At the HSE06+D3 level, BaSb2O4 (space group R-3m) (remark: without LO-TO splitting) shows a highest zone-center phonon frequency of 782 cm-1.
At the GFN1-xTB (tight binding) level, Al6As5Sb (space group C222) shows a lowest optical phonon at the zone centre (negative if imaginary) of 28.38 cm⁻¹.
According to BEEF-vdW, MnSe2 (manganese diselenide) (space group P63/mmc) (remark: not the ground state) has a net magnetic moment of 1.00 μB/atom. In experiments on MnSe2 (P-3m1), the saturation moment per atom is 1.3 μB (monolayer, film, approximate, MBE-grown on GaSe-seeded GaAs).
According to GLLB-SC, HfZnO3 (space group R3c) ([1-100] axis strained by +1.5%, remaining dimensions unchanged) has a calculated smallest direct gap of 5.974 eV.
According to HSE06, Al3Cu2Sc (space group P6/mmm) (remark: without LO-TO splitting) has a highest zone-center phonon frequency of 506 cm-1.
At the r²SCAN+SOC level, ScHf3Zr2 (space group P-62m) shows a formation energy of -0.02 eV/atom.
At the MS0 level, ordered Cs0.5Rb0.5CaBi (space group P4mm) shows a mean electron effective mass of 0.17 m_e.
At the HSE06 level, Os6Mo2CrSi3 (space group Immm) shows a formation energy of 0.06 eV/atom.
At the WC level, PbSnSr2Si (space group Pm) ((010) biaxial strain, ε = +2.4%) shows a density of states within about 0.2 eV of the Fermi level of 0.513 states/eV per atom.
According to HSE06, MgVO3 (space group Cmcm) has a volume of 13.8 Å³/atom. In experiments on MgVO3 (Cmmm), the volume is 13.88 Å³/atom (diffraction).
According to HSE06, ordered In0.2Ga0.8P0.6As0.4 (space group R3m) has a formation energy of -0.44 eV/atom.
According to HISS, Cd7S5Se2 (space group R3m) has a calculated smallest direct gap of 2.014 eV.
According to r²SCAN+rVV10, monoclinic arsenic(III) selenide (space group P21/c) ([001] axis strained by -3%, remaining dimensions unchanged) has an energy relative to the unstrained cell of 6.879 meV/atom and a uniaxial stress, positive in tension of -2.910 GPa.
According to r²SCAN+D3(BJ), Sr2ZnCd3Al2Si2 (space group C2) has a volume of 21.9 Å³/atom.
According to PBEsol, PbS2 (lead disulfide) (space group Pa-3) has a volume of 26.8 Å³/atom.
According to HSE06, FeCuAl (space group P4/nmm) has a lowest optical phonon at the zone centre (negative if imaginary) of 125.2 cm⁻¹.